Simulation summary

With SOGGA, we obtain for CuRu2 (I4/mmm, tetragonal) an electronic density of states near the Fermi level (within about 0.2 eV) of 0.718 states/eV per atom, an avg. Fermi velocity v_F of 5.098 10⁵ m/s, a direction-averaged Drude plasma frequency of 6.567 eV, an ω_p (basal plane) of 7.177 eV, a c-axis unscreened plasma energy of 5.134 eV and a product of resistivity and electron mean free path, averaged over directions of 6.740 10⁻¹⁶ Ω m².
Calculations on Cu2YMg (P63/mmc, hexagonal) with r²SCAN yield an E_f of -0.2 eV per atom.
With r²SCAN, we obtain for Ag5CuHf6 (Cmm2, orthorhombic) an electronic density of states near the Fermi level (within about 0.4 eV) of 0.486 states/eV per atom, a highest Γ-point phonon frequency of the simulation cell of 169.2 1/cm and an excess enthalpy over a mechanical mixture of P4/nmm HfCu and P4/nmm HfAg of 13.15 meV per atom.
With HSE, we obtain for AlLaNi2As2 (P-3m1) an E_f of -0.9 eV per atom.
With GGA-PBEsol, we obtain for MgRuY2 (P4/mmm, tetragonal) a mean atomic volume of 23 A^3/atom.
Calculations on Ag2SrSe2 (I4/mmm, tetragonal) with HSE12s yield a calculated E_gap of 1.3 eV.
With WC, we obtain for BiAgBa (P63/mmc, hexagonal) a mean atomic volume of 32 A^3/atom. Measurements on it find a volume of 32.17 Å³/atom (293 K, diffraction).
With HSE, we obtain for ordered SnPbS0.5SeTe0.5 (Pmm2, orthorhombic) a calculated E_gap of 0.0 eV.
With r²SCAN, we obtain for ordered Sn1.5Si1.5Pb (P3m1, trigonal) (-0.5% biaxial strain in the (10-10) plane) (remark: without LO-TO splitting) an ω_max(Γ) of 332 1/cm.
Calculations on ZnInScMg (Pmmm, orthorhombic) with GGA-PBEsol yield an E_f of -0.3 eV per atom.
With PET-OMat-S (machine-learned potential), we obtain for AlHg2AgTe4 (I-42m, tetragonal) (at 1.5 GPa) a mean atomic volume of 33 A^3/atom.
Calculations on BeTe (beryllium telluride) (P42/mnm, tetragonal) with HSE yield a lowest optical phonon frequency at Γ (imaginary shown as negative) of 28.18 1/cm.
Calculations on CoAl (cobalt aluminide) (R-3m, rhombohedral) with GGA-PBEsol yield a bulk elastic modulus of 194 GPa. When CoAl (Pm-3m) is measured, the bulk modulus is 162 GPa.
Calculations on ScRh3 (Pm-3m) with PET-OMat-S (machine-learned potential) yield a lowest optical phonon frequency at Γ (imaginary shown as negative) of 146.2 1/cm.
Calculations on Ga4GeSb2Te (I-42m, tetragonal) with r²SCAN yield a mass per unit volume of 5.414 g/cc, a mean distance to the closest neighbouring atom of 2.537 Å, a unit-cell parameter a of 6.051 Å, a lattice parameter c of 12.11 Å and a Ga-site bond length averaged over the 4 nearest neighbours of 2.625 Å.
With LC-ωPBE, we obtain for NbScSe4 (C2/m, monoclinic) a mean atomic volume of 28 A^3/atom.
With HSE, we obtain for In3P2As (P-3m1, trigonal) an electronic density of states near the Fermi level (within about 0.2 eV) of 0.371 states/eV per atom.
Calculations on Cu3Ca (R-3m, rhombohedral) with GAM (remark: doubtful: it relaxed to a cell whose proportions differ from the given one's by over 8%) yield an E_f of 0.2 eV per atom.
Calculations on GaMoNbSc (P4mm, tetragonal) (+0.5% biaxial strain in the (110) plane) with HSE yield a lowest optical phonon frequency at Γ (imaginary shown as negative) of 88.09 1/cm.
Calculations on RbBC (P63/mmc) with r²SCAN yield a mean atomic volume of 13 A^3/atom.
With TM, we obtain for MgHfPtZn (F-43m) (+1.5% biaxial strain in the (001) plane) an electronic density of states near the Fermi level (within about 0.2 eV) of 0.441 states/eV per atom, an avg. Fermi velocity v_F of 4.198 10⁵ m/s, an energy difference ΔE with respect to the unstrained lattice of 2.728 meV per atom and an average in-plane stress (tensile positive) of 1.948 GPa.
With HSE, we obtain for ordered Ti1.5Zr1.5Au (R32, rhombohedral) a calculated E_gap of 0.0 eV.
Calculations on Na2HfSeO6 (R-3) with MACE-MPA-0 (machine-learned potential) yield a Hill-averaged shear modulus G_H of 60.80 GPa, an isotropic Young's modulus in the Voigt–Reuss–Hill (VRH) scheme of 159.4 GPa, an elastic stiffness constant C11 of 257.4 GPa, an elastic stiffness constant C12 of 94.46 GPa, an elastic stiffness constant C13 of 85.20 GPa and an elastic stiffness constant C33 of 223.7 GPa.
Calculations on HfCa6Se5S3 (Fmm2, orthorhombic) with r2SCAN+D3(BJ) yield a mean atomic volume of 26 A^3/atom.